Simulation summary

DFT-r2SCAN predicts that Al2 B1 P3 (P3m1) has a ΔEf of -0.40 eV per atom.
RPBE gives intermetallic AgAu2In3 (P3m1) (remark: doubtful: it includes the strain energy of another functional's geometry) a ΔEf of 0.04 eV per atom.
DFT-PBE gives Ru7Ni3 (Amm2) (+0.8% biaxial strain in the (100) plane) an average volume per atom of 13.1 Å^3/atom.
DFT-HSE06 gives Bi1 Fe2 O6 Sb1 (Cm) a magnetization M of 1.00 μ_B/atom.
WC predicts that HgZnS2 (mercury zinc sulfide) (P63mc) has an average volume per atom of 22.5 Å^3/atom.
HSE06@PBE gives Ge4SSeTe2 (Pm) (at 1.5 GPa) a theoretical bandgap energy of 0.52 eV.
DFT-r2SCAN gives Ta2Nb3As5 (tantalum niobium arsenide) (C2/m) (P = 12 GPa) (remark: doubtful: the cells may differ in a second way, such as a distortion that only some of them made, so their differences needn't come from the stated change) a density of 10.17 g cm⁻³, an average nearest-neighbor distance ⟨dNN⟩ of 2.583 Å, a shortest Ta–X distance (X in the first shell) of 2.550 Å, a longest Ta bond length in the first coordination shell of 3.202 Å and a (V − V0)/V0 of -11.93 %.
MACE-MPA-0 (machine-learned potential) predicts that Na4 O5 Te1 (P-1) ((001)-plane biaxial strain: +1.2%) has an average volume per atom of 13.2 Å^3/atom. In experiments on unstrained Na4 O5 Te1 (P-1), the volume is 11.88 Å³/atom (diffraction).
DFT-PBE predicts that As1 P1 Ru1 (Pmn21) (remark: doubtful) has an average electronic part of the relative permittivity of 21.68 and a long-wavelength index of refraction (isotropic average) of 4.656.
PW91 gives MnPd2Sb (manganese palladium antimonide) (P4/mmm) (ferromagnetically ordered) a theoretical bandgap energy of 0.00 eV.
PET-OMat-S (machine-learned potential) predicts that La1 Sb1 Te1 (P4/nmm) ((110)-plane biaxial strain: -0.8%) has a strain energy of 1.546 meV per atom and an average of the two in-plane principal stresses (tension taken as positive) of -1.006 GPa.
rev-vdW-DF2 predicts that Cd1 Mo1 O6 Te1 (P-421m) ((001) plane strained biaxially by -4.5%, remaining dimensions unchanged) has an effective mass of electrons of 1.22 m_e.